First-principles data

monoclinic Hf-Zr-Zn-In compound HfZr3Zn2In5 in Pm, No. 6 | PBEsol | bulk modulus B 101 GPa
monoclinic ordered Cs0.4Li0.6At in C2/m, No. 12, Pb atom occupying a Li lattice site (6-fold site), 1 in 9 | HSE06 | substitutional energy 2.5 eV
double perovskite Ba2YOsO6 | r2SCAN (remark: not the ground state) | formation enthalpy -2.8 eV atom⁻¹
fergusonite LuNbO4 in C2/c, Pt substituting for Lu, 1 in 4 | HSE06 | cell parameter a 6.908 angstrom | unit-cell edge length b 10.97 angstrom | c-axis length 4.983 angstrom | average distance from the dopant site to its 8 nearest neighbors 2.385 angstrom | relative variation of the volume per atom -0.207 %
cubic Fr3IrF6 (francium iridium fluoride) in Fm-3m, No. 225 | PBEsol | average electron effective mass 0.36 m_e
HfZrAuAg in P4mm, (110) surface, 12.2 Å film | HSEsol | density of states within about 0.2 eV of the Fermi energy 0.477 states/eV per atom
orthorhombic Cu2AlTeSe2(110) surface in Cmc2_1, No. 36, 11.9 Å film | MACE-MPA-0 (machine-learned potential) | specific surface energy 0.3 J/m²
monoclinic SrAgAuSnS4 in C2, No. 5 | HSE06 | formation enthalpy -0.8 eV atom⁻¹
cubic Zn4B6O13 in I-43m, No. 217 | HSE12 | theoretical max. energy gap near EF 6.025 eV | theoretical energy gap between occupied and unoccupied states 6.025 eV; vs experiment: band gap = 5.82 eV (powder, absorption spectroscopy)
cubic CaMg3F8 (calcium magnesium fluoride) in Pm-3m, No. 221 | PBEsol | directional harmonic mean hole mass ⟨1/mh*⟩⁻¹ 1.869 m_e
orthorhombic Rh-Pd compound RhPd5(010) surface in Cmmm, No. 65, 5.8 Å film | r2SCAN+D3(BJ)-ATM | density of states within about 0.2 eV of the Fermi energy 2.068 states/eV per atom
rhombohedral Sc-Rh-Pd-Ag compound Sc4RhPd2Ag in R-3m, No. 166 | PBEsol | cell volume per atom 18 Å³/atom